Compound, Space group, System, observed, Functional, Theoretical E_gap [eV]
SiC, No. 69, -, "SiC (4H, P63mc): band gap = 3.3 eV (indirect)", r²SCAN, 0.00
Ba2ZrTiO6, P4/mmm, -, "Ba2ZrTiO6 (alloy, Pm-3m): band gap = 3.3 eV (diffuse reflectance)", HSE03, 3.04
ordered GeS0.5Se0.5, -, "two-dimensional structure, under an in-plane biaxial strain of +2%", -, HSEsol, 1.65
Hf5ZrN6, No. 10, "ε = +1% along [010], all other strain components zero", -, r²SCAN, 0.00